Calculated properties

GeSc2S2Te2 (No. 25); hybrid DFT (HSE06); computed bandgap energy: 0.29 eV
Cu3TaS3Te (No. 160), [1-100] axis strained uniaxially by -1%; hybrid DFT (HSE06); c: 9.471 angstrom; volumetric mass density: 5.444 g/cm³; mean nearest-neighbour (NN) spacing: 2.355 angstrom; minimum first-shell coordination distance d_min of Te: 2.631 angstrom; distance from Te to its farthest first-shell neighbor: 2.639 angstrom; average transverse strain: 0.272 %
tetragonal Bi4Ti3O12, at p = 2.5 GPa; DFT (PBEsol); volume per atom: 12.2 Å3/atom; vs experimental value: Bi4Ti3O12 (Fmmm) at ambient pressure: volume 12.97 Å³/atom (diffraction)
LiCuN (No. 31); SevenNet-0 (machine-learned potential) (remark: doubtful: it relaxed to a cell whose proportions differ from the given one's by over 8%; without LO-TO splitting); highest phonon wavenumber at q = 0 (without LO–TO splitting): 463 cm^-1
HgSn4S2Te3 (No. 139); r2SCAN+SOC (remark: doubtful: it includes the strain energy of another functional's geometry); formation enthalpy: -0.25 eV per atom
Bi-IV (No. 64); optPBE-vdW; density of states N(E) averaged over approximately EF ± 0.2 eV: 0.553 states/eV per atom
Pb2Sn2S3Te (No. 8); DFT (PBEsol); formation enthalpy: -0.44 eV per atom
PbCdSTe (No. 160), -3% biaxial strain parallel to (0001); MACE-MPA-0 (machine-learned potential); volume per atom: 27.2 Å3/atom